Ga₂AlN₃ (I-4m2, No. 119) by GW (G₀W₀@PBE) -> theoretical smallest direct gap 3.724 eV [experiment: Ga2AlN3 (alloy, P63mc): band gap 4.09 eV (film, photoluminescence peak)]
ordered CdS₀.₅Se₀.₅ (P-6m2, No. 187) by hybrid DFT (HSE06) -> theoretical smallest direct gap 0.720 eV
perovskite KZnF3 (Pm-3m) by HSE06@PBE -> theoretical smallest direct gap 7.899 eV
LiF (Fm-3m), +2% biaxial strain in the (111) plane, other dimensions held by PBEsol0 -> theoretical smallest direct gap 11.66 eV [experiment: unstrained LiF (Fm-3m): band gap 13.6 eV (direct)]
O3-NaRhO2 (R-3m), +3% biaxial strain in the (11-20) plane by HSE06@PBE -> theoretical smallest direct gap 3.072 eV [experiment: unstrained NaRhO2 (R-3m): band gap 1.8 eV (298 K, UV-vis diffuse reflectance)]
Sr2ZnN2 (I4/mmm) by PBE0@PBE -> theoretical smallest direct gap 2.421 eV
SrMg₂Sb₂ (P-3m1, No. 164), (0001) in-plane biaxial strain of +2%, no out-of-plane cell relaxation by HSE06@PBE -> theoretical smallest direct gap 1.852 eV
ordered In₀.₅Al₀.₅N (I-42d, No. 122) by DFT (r2SCAN) -> theoretical smallest direct gap 1.857 eV [experiment: In0.5Al0.5N (alloy, wurtzite, P63mc): optical gap 2.56 eV (film, sputtered on sapphire, degenerate n-type 10^20-10^21 cm-3, Burstein-Moss shifted)]
wurtzite CdSe (P6₃mc, No. 186) by PBE0 -> theoretical smallest direct gap 2.055 eV [experiment: band gap 1.74 eV (α, 298 K)]
perovskite KTaO₃, (001) plane strained biaxially by -3.6% by GW (G₀W₀@LDA) -> theoretical smallest direct gap 4.372 eV [experiment: unstrained KTaO3 (Pm-3m): smallest direct gap 4.35 eV (single crystal, spectroscopic ellipsometry)]
MgCdSe2 (P3m1), on the lattice of MgZnSe2 by DFT-PBEsol -> theoretical smallest direct gap 1.574 eV
B1 BeO by DFT (LDA) -> theoretical smallest direct gap 8.875 eV [experiment: BeO (wurtzite, P63mc): band gap 10.6 eV]
GaAl2As3 (I-4m2) by LDA (VWN) -> theoretical smallest direct gap 1.103 eV
ScTlSe2 (R-3m) by hybrid DFT (HSE06) -> theoretical smallest direct gap 2.015 eV
rhombohedral BaTiO3 (R3m), at 2.5 GPa by hybrid DFT (HSE06) -> theoretical smallest direct gap 3.760 eV [experiment: BaTiO3 (tetragonal, P4mm) at ambient pressure: smallest direct gap 3.13 eV (single crystal, 298 K, from k^2 extrapolation, optical absorption edge)]
Tl₂SiF₆ (Fm-3m, No. 225) by GW (G₀W₀@PBE) -> theoretical smallest direct gap 7.653 eV
HfSiC2 (R3m), +2% uniaxial strain along [0001] by DFT (LDA) -> theoretical smallest direct gap 1.142 eV
TiRhSb (F-43m, No. 216), using the TiCoSb cell parameters by hybrid DFT (HSE06) -> theoretical smallest direct gap 2.759 eV
stishovite (SiO₂), uniaxial strain ∥ [110]: -1% by DFT-PBE -> theoretical smallest direct gap 5.477 eV [experiment: unstrained SiO2 (P42/mnm): optical gap 8.75 eV (single crystal, 290 K, optical absorption threshold)]
InBN₂ (P-4m2, No. 115), (001) plane strained biaxially by +0.5% by B3LYP -> theoretical smallest direct gap 2.478 eV
wurtzite InP by DFT-PBEsol -> theoretical smallest direct gap 0.635 eV [experiment: InP (P63mc): band gap 1.42 eV (nanostructure, 300 K, photoluminescence)]
Bi₂O₂Se (I4/mmm, No. 139), (001) in-plane biaxial strain of +2.25%, no out-of-plane cell relaxation by HSE06@PBE -> theoretical smallest direct gap 1.905 eV
KLaS₂ (R-3m, No. 166), external pressure of 1.5 GPa by HSE06@PBE -> theoretical smallest direct gap 3.762 eV
corundum-type Ga₂O₃ by DFT (r2SCAN) -> theoretical smallest direct gap 3.685 eV [experiment: smallest direct gap 5.32 eV (corundum)]